1. P4SO6 in P2_1/c, at 3 GPa: HSE06+D3(BJ) (remark: without LO-TO splitting) highest Γ-point phonon frequency 1020 cm^-1
2. AuNi2InSb in P3m1: hybrid DFT (HSE06) (remark: without LO-TO splitting) highest Γ-point phonon frequency 238 cm^-1
3. Ru2CoNiAl4 in Immm: hybrid DFT (HSE06) (remark: doubtful: it includes the strain energy of another functional's geometry) energy difference ΔE with respect to the P4/mmm arrangement having 100% dissimilar-atom pairs 7.134 meV per atom
4. Y3Cu4Ge4 in Immm: PET-OMat-S (machine-learned potential) E_form -0.6 eV per atom
5. C4H6N6O3 in C2/c, -1.2% biaxial strain in the (001) plane: r²SCAN+D3(BJ) V/N 9 A^3/atom [measured: unstrained C4H6N6O3 (C2/c): volume 9.76 Å³/atom (100 K, diffraction)]
6. Ni2Cu2Zn in R-3m: DFT-PBEsol magnetic moment per atom 0.1 μ_B/atom
7. SC16 GaAs, -1.5% strain applied along the [111] axis: DFT-PBEsol V/N 21 A^3/atom [measured: unstrained GaAs (F-43m): volume 22.59 Å³/atom (diffraction)]
8. C8H8Br4 in P2_1/c, +1.5% (001) biaxial strain: HSE06+D3 lattice constant a 6.758 Å, lattice constant b 12.79 Å, cell parameter along the c axis 8.485 Å, crystal density 2.493 g/cm³, ⟨dNN⟩ 1.298 Å, min. H–1NN distance 1.088 Å [measured: C8H8Br4 (P21/c): a = 6.603 Å (173 K, X-ray diffraction, on the paper's own axes)]
9. Co4Al3Si in P4/mmm: PET-OMat-S (machine-learned potential) C44 127.8 GPa, Voigt-Reuss-Hill Poisson ratio ν_VRH 0.299, isotropic aggregate VP 6.855 km s⁻¹, S-wave velocity of the polycrystalline material 3.669 km s⁻¹, Debye temperature from elastic constants 542.4 K
10. CuTlTe2 in I-42d, using the CuInTe2 cell parameters: DFT (LDA) density of states within about 0.2 eV of the Fermi energy 0.085 states/eV per atom
11. ScTaS4 in P2/m: DFT (LDA) bulk modulus B0 50 GPa
12. Mo8Pd in I4/mmm: optB88-vdW (remark: doubtful: it includes the strain energy of another functional's geometry) E_form 0.1 eV per atom